DFT results

According to DFT-LDA, ScGe2SbSe5 [P3m1] (uniaxial [1-100] strain of +3%) has a calculated smallest direct gap of 0.576 eV.

At the HSE level, zinc-blende BSb shows a calculated smallest direct gap of 3.676 eV.

At the HSE06@PBE level, HfSn3S8 [P2/m] (-0.5% biaxial strain in the (001) plane) shows a calculated smallest direct gap of 1.645 eV.

According to GGA-PBEsol, a sheet of TiS2 (at the lattice parameters of TiSe2) has a calculated smallest direct gap of 0.430 eV.

At the HSE level, Hg3S2Te [C2] shows a calculated smallest direct gap of 1.239 eV.

According to GFN1-xTB (tight binding), AgCuHgI4 [P222] ((100) plane strained biaxially by +2.4%, remaining dimensions unchanged) has a calculated smallest direct gap of 2.818 eV.

Experimentally, BN (hexagonal (layered), P63/mmc) has a smallest direct gap of 6.42 eV (film, 300 K, photocurrent excitation spectroscopy). At the PBE0+D4 level, w-BN [P63mc] (uniaxial [0001] strain of +3%) shows a calculated smallest direct gap of 9.886 eV.

At the HSE06@PBE level, cubic PbZrO3 [Pm-3m] (under 8 GPa) shows a calculated smallest direct gap of 3.495 eV.

As measured, GaP0.5As0.5 (alloy, F-43m) has a smallest direct gap of 2.04 eV (polycrystal, 1e+17 carriers per cm³, 300 K, electroreflectance). According to HSE06@PBE, ordered GaP0.5As0.5 [Cm] (uniaxially strained by +1.6% along [001], zero transverse strain) has a calculated smallest direct gap of 1.674 eV.

At the WC level, Li2PbWO6 [P4/m] shows a calculated smallest direct gap of 0.284 eV.

According to LAK, ordered Sn0.75Si0.25O2 [R-3] (-0.5% equibiaxial strain in (0001)) has a calculated smallest direct gap of 2.400 eV.

Experimentally, unstrained SiO2 (P42/mnm) has an optical gap of 8.75 eV (single crystal, 290 K, optical absorption threshold). At the PBE+D3(BJ) level, α-quartz SiO2 [P3121] (+1% biaxial strain in the (0001) plane) shows a calculated smallest direct gap of 6.095 eV.

Measurements on SnTe (Fm-3m) find a band gap of 0.18 eV. At the rSCAN level, rock-salt SnTe (remark: doubtful: the gap is so narrow that the bands may be crossed or inverted) shows a calculated smallest direct gap of 0.131 eV.

At the HSE level, Cs2PbCdBr6 [Pmm2] (uniaxial [010] strain of +2.4%) shows a calculated smallest direct gap of 2.628 eV.

At the GGA-PBEsol level, ordered Mg0.5Zn0.5Se [R3m] shows a calculated smallest direct gap of 1.566 eV.

At the GFN1-xTB (tight binding) level, a sheet of WS2 (biaxially strained in plane by -0.5%) shows a calculated smallest direct gap of 2.248 eV.